Simulation summary

When ZnMo2Ti4Ge (P4/mmm, no. 123) is calculated with DFT-r2SCAN, the density is 6.93 g/cm³, the cohesive energy is 4.79 eV/atom and the states at Fermi level is 0.647 per eV per atom.
We ran DFT-PBE on Al2Pt5B (Cmmm, no. 65) and found that its density is 15.29 g/cm³, its energy above competing phases is 115 meV/atom, its cohesive energy is 5.67 eV/atom and its states at Fermi level is 0.29 per eV per atom.
When ZnNb5Zr2 (P4/mmm, no. 123) is calculated with DFT-r2SCAN, the density is 7.88 g/cm³, the energy above competing phases is 18 meV/atom and the states at Fermi level is 1.21 per eV per atom.
When Sc2CBr2 (R-3m, no. 166) is calculated with rev-vdW-DF2, the density is 4.39 g/cm³.
We ran DFT-r2SCAN on Pt2ScLi (Fm-3m, no. 225) and found that its density is 11.83 g/cm³, its energy above competing phases is 36 meV/atom, its cohesive energy is 5.26 eV/atom and its states at Fermi level is 0.38 per eV per atom.
When Tl3I2Br (Cmmm, no. 65) is calculated with r2SCAN+rVV10, the density is 6.82 g/cm³, the energy above competing phases is 44 meV/atom and the cohesive energy is 2.66 eV/atom.
When SnTe (Cmc21, no. 36) is calculated with r2SCAN+rVV10, the density is 6.34 g/cm³, the energy above competing phases is 18 meV/atom and the cohesive energy is 3.25 eV/atom. In the lab, SnTe (Fm-3m) shows a density of 6.15 g/cm³ (solid at the melting point) and a cohesive energy of 568 kJ/mol, or 2.94 eV per atom (heats of formation).
We ran DFT-r2SCAN on NbSrO3 (Im-3, no. 204) and found that its density is 5.79 g/cm³, its energy above competing phases is 2 meV/atom, its cohesive energy is 6.44 eV/atom and its states at Fermi level is 0.27 per eV per atom.
When InCd2Lu (P4/mmm, no. 123) is calculated with DFT-PBEsol, the density is 9.66 g/cm³ and the states at Fermi level is 0.58 per eV per atom.
We ran DFT-r2SCAN on FeHfNaH6 (F-43m, no. 216) and found that its density is 6.49 g/cm³, its cohesive energy is 3.16 eV/atom and its states at Fermi level is 0.117 per eV per atom.
We ran DFT-r2SCAN on AlTm2Ge3 (Pnma, no. 62) and found that its density is 7.98 g/cm³, its energy above competing phases is 11 meV/atom and its states at Fermi level is 0.30 per eV per atom.
When Na3Be2N5 (P21, no. 4) is calculated with DFT-r2SCAN, the density is 2.00 g/cm³ and the cohesive energy is 3.91 eV/atom.
When NiLiNaH4 (Pmmm, no. 47) is calculated with DFT-r2SCAN, the density is 2.24 g/cm³, the energy above competing phases is 34 meV/atom, the cohesive energy is 2.64 eV/atom and the states at Fermi level is 0.07 per eV per atom.
We ran r2SCAN+rVV10 on AgNa5Te3 (P3m1, no. 156) and found that its density is 3.76 g/cm³ and its cohesive energy is 2.73 eV/atom.
When SrTl (Pm-3m) is calculated with DFT (LDA), the density is 7.86 g/cm³ and the states at Fermi level is 0.55 per eV per atom.
We ran DFT-r2SCAN on OsNbB2 (Amm2, no. 38) and found that its density is 11.95 g/cm³, its energy above competing phases is 203 meV/atom, its cohesive energy is 7.11 eV/atom and its states at Fermi level is 0.39 per eV per atom.
When ordered Na0.5Li0.5Cl (Fd-3m, no. 227) is calculated with r2SCAN+rVV10, the density is 2.21 g/cm³, the energy above competing phases is 15 meV/atom and the cohesive energy is 3.47 eV/atom.
We ran DFT-r2SCAN on Cu4SrSb2 (R-3m, no. 166) and found that its density is 7.16 g/cm³, its energy above competing phases is 64 meV/atom, its cohesive energy is 3.50 eV/atom and its states at Fermi level is 0.28 per eV per atom.
When Y2O3 (Pbcn, no. 60) is calculated with DFT-r2SCAN, the density is 5.32 g/cm³, the energy above competing phases is 64 meV/atom and the cohesive energy is 7.16 eV/atom. When Y2O3 (Ia-3) is measured, the cohesive energy is 7.21 eV per atom (with the zero-point motion left in, extrapolated to 0 K, from enthalpies of formation and atomisation). When Y2O3 (cubic, Ia-3) is measured, the density is 5.03 g/cm³ (X-ray density).
When ZnMgSi (P63mc, no. 186) is calculated with DFT-r2SCAN, the density is 3.87 g/cm³ and the states at Fermi level is 0.146 per eV per atom.
We ran DFT-r2SCAN on PbPdLu (P-62m, no. 189) and found that its density is 12.44 g/cm³, its energy above competing phases is -11 meV/atom, its cohesive energy is 4.48 eV/atom and its states at Fermi level is 0.32 per eV per atom.
We ran DFT-r2SCAN on MoZn3N4 (Pmn21, no. 31) and found that its density is 5.97 g/cm³, its energy above competing phases is -128 meV/atom and its cohesive energy is 4.01 eV/atom.
When LiGeBS4 (I-4, no. 82) is calculated with r2SCAN+rVV10, the density is 2.86 g/cm³, the energy above competing phases is -7 meV/atom and the cohesive energy is 4.18 eV/atom.
When pyrochlore In2Ge2O7 is calculated with DFT-r2SCAN, the density is 7.00 g/cm³, the energy above competing phases is -8 meV/atom and the cohesive energy is 4.79 eV/atom.